Computed values

Sr2ZrIrO6 (strontium zirconium iridium oxide) (C2/m, No. 12) by AM05 → magnetic moment 0.07 μ_B/atom
L21 FeCo<sub>2</sub>Ga, +0.8% biaxial strain in the (001) plane by GGA-PBEsol → magnetic moment 1.25 μ_B/atom [measured: unstrained FeCo2Ga (Fm-3m): saturation moment per atom = 1.292 μB]
Pt<sub>2</sub>NiZn (Pmmm), spins ferromagnetic by GGA-PBEsol → magnetic moment 0.23 μ_B/atom
KCrOsO<sub>6</sub> (P312) by DFT-LDA → magnetic moment 0.25 μ_B/atom
NpPd<sub>2</sub>Si<sub>2</sub> (I4/mmm) by r²SCAN → magnetic moment 0.00 μ_B/atom
Co2Pt2NiAl5 (Amm2), +1.2% uniaxial strain along [010] by r²SCAN → magnetic moment 0.17 μ_B/atom
Pt<sub>5</sub>Ni<sub>3</sub> (P4/mmm), spins alternating (110) planes by r²SCAN → magnetic moment 0.00 μ_B/atom
MgMn<sub>4</sub>Se<sub>2</sub>Te<sub>3</sub> (I-4m2), spins ferromagnetic by r²SCAN → magnetic moment 2.00 μ_B/atom
Ag<sub>2</sub>FeCuP<sub>2</sub>O<sub>8</sub> (P-4), +3% uniaxial strain along [001] by HSE (remark: doubtful: it relaxed to a cell whose proportions differ from the given one's by over 8%) → magnetic moment 0.36 μ_B/atom
AgCrF5 (Immm), spins ferromagnetic by GGA-PBEsol → magnetic moment 0.29 μ_B/atom
MnCo<sub>4</sub>Ni<sub>4</sub> (I4/mmm) by GGA-PBEsol → magnetic moment 1.32 μ_B/atom
MnFe<sub>3</sub>B<sub>4</sub> (Pmm2) by r²SCAN → magnetic moment 1.04 μ_B/atom